Ti2WSi2 (P4/mbm) by SevenNet-0 (machine-learned potential) => volume 15.0 Å³ per atom
ordered ZnSe0.25S0.5Te0.25 (I-4), under biaxial strain of +2% in the (100) plane, other dimensions fixed by PBEsol => static dielectric constant 10.9
CoAuSn (I4/mmm) by r2SCAN => lowest optical phonon at the zone centre (negative if imaginary) 71.90 cm⁻¹
ordered Ba0.75Ca0.25Se (P4/mmm), ε_[110] = -1.5%, uniaxial by PBEsol => calculated band gap 1.69 eV
Ca4BiTe2I (I4/mmm) by HSE06 => calculated band gap 1.76 eV
gallium-III (I4/mmm) by LDA => volume 17.2 Å³ per atom; vs lab value: Ga (Cmcm): volume 18.63 Å³/atom (220 K, diffraction)
molybdenum dinitride (P6_3/mmc), uniaxial [1-100] strain of +2.4%, laterally clamped by RS-DDH => calculated band gap 1.31 eV
CdSb2 (I4122), +0.75% biaxial strain in the (110) plane by r2SCAN => energy relative to the unstrained cell 0.878 meV/atom, mean in-plane stress, positive in tension 0.573 GPa
Ca3HfZr2N6 (C2/m) by r2SCAN (remark: doubtful) => electron effective mass 0.30 electron masses
Ir2B3 (P63/mmc) by HSE06 => bulk modulus 316 GPa
Sr2CdO2ClBr (I4mm) by r2SCAN+D3(BJ) => formation energy -2.41 eV per atom
Cs4In4PoTe3 (I4mm) by r2SCAN (remark: without LO-TO splitting) => highest zone-center phonon 103 cm⁻¹